SevenNet-l3i5 (machine-learned potential) run on ScCuAlSn (Pmmm) finished: average volume per atom = 18 Å³ per atom
PBEsol+DMFT run on Ir2Co7Ni (P3m1) finished: largest paramagnetic-state d-shell local moment at long times = 0.855 μB, largest equal-time local magnetic moment of any d shell = 1.642 μB, mass enhancement factor = 2.106
DSH run on tungsten(IV) sulfide (P-6m2), pressurized to 1 GPa finished: computed direct band gap = 2.442 eV; vs measured: WS2 (P63/mmc) at ambient pressure: smallest direct gap = 1.98 eV (300 K, A exciton transition energy, exciton binding not added)
HSE06 run on Li2HgSnS2Se2 (Fmm2) finished: bulk modulus B = 37 GPa
r²SCAN+SOC run on Cu6Ga (R-3m), at the lattice parameters of Cu6Pb finished: electronic density of states near the Fermi level (within about 0.2 eV) = 0.325 states/eV per atom
r²SCAN run on Pb3ZnS4 (P-43m) finished: harmonic average of the effective mass of holes over crystal directions = 0.629 m_e, median optical transition energy = 4.592 eV
PET-OMat-S (machine-learned potential) run on CrPt5 (P4/mmm) finished: elastic tensor component C44 = 81.18 GPa, polycrystalline Poisson's ratio ν (Hill average) = 0.345, polycrystalline longitudinal sound velocity = 4.102 km/s, S-wave velocity of the polycrystalline material = 1.995 km/s, Debye characteristic temperature from elastic data = 271.0 K
HSE03 run on TiVMn4 (P-3m1), at the lattice parameters of TiNbMn4 finished: electronic density of states near the Fermi level (within about 0.4 eV) = 1.026 states/eV per atom
rev-vdW-DF2 run on Hf3SSeTe4 (P3m1) finished: average volume per atom = 28 Å³ per atom
PBEsol run on TlNiGaF6 (P312) finished: frequency of the lowest Γ-point optical mode (negative values denote imaginary frequencies) = 53.24 cm⁻¹
SCAN run on SrPb3 (Pm-3m) finished: average volume per atom = 31 Å³ per atom; vs measured: SrPb3 (P4/mmm): volume = 30.84 Å³/atom (diffraction)
HSE06 run on SmPtGe (Cmcm) finished: electronic density of states near the Fermi level (within about 0.4 eV) = 0.673 states/eV per atom, maximum local spin moment = 5.182 μB
vdW-DF-C09 run on C4H12AgN2O6 (C2/c) finished: average volume per atom = 8 Å³ per atom
r²SCAN run on SrCaMg2Zn2Ge4 (C222), uniaxial strain ∥ [001]: +2% finished: first-shell Ca bond distance (max.) = 3.526 Å, average Poisson strain = -0.548 %
HSE06 run on Nb4W2Si3Ge (Immm) (remark: doubtful: it includes the strain energy of another functional's geometry) finished: formation enthalpy = -0.5 eV/atom
LDA run on C5FeS5 (C2/c), pressurized to 6 GPa finished: harmonic average of the effective mass of holes over crystal directions = 1.054 m_e
rev-vdW-DF2 run on HfCl4 (P2/c), -1% biaxial strain in the (001) plane finished: average volume per atom = 27 Å³ per atom; vs measured: unstrained HfCl4 (P2/c): volume = 27.35 Å³/atom (diffraction)
rVV10 run on ZrTaSTe3 (P3m1) finished: electronic density of states near the Fermi level (within about 0.2 eV) = 0.684 states/eV per atom
optB86b-vdW run on Fe7Pb (I4/mmm) (remark: doubtful: it includes the strain energy of another functional's geometry) finished: formation enthalpy = 0.2 eV/atom
mTASK run on Hf2V3N5 (P-6m2) finished: electronic density of states near the Fermi level (within about 0.2 eV) = 0.346 states/eV per atom
LDA run on Sr3MoS6 (C2/m) (remark: doubtful: it relaxed to a cell whose proportions differ from the given one's by over 8%) finished: electronic density of states near the Fermi level (within about 0.2 eV) = 0.264 states/eV per atom
PBE+U run on TlFeMo2O8 (P-3m1) finished: unit-cell parameter a = 5.761 Å, lattice constant c = 7.615 Å
r²SCAN run on ScRhH6 (R-3m) finished: density = 4.369 g/cm^3, avg. NN distance rNN = 1.712 Å, unit-cell parameter a = 4.208 Å, lattice constant c = 11.45 Å, mean Sc-site bond distance (CN = 12) = 2.308 Å
r²SCAN+D3(BJ) run on C3H3IO2 (Cmce), pressurized to 1.5 GPa finished: first-shell H bond distance (max.) = 1.083 Å, volumetric strain = -9.710 %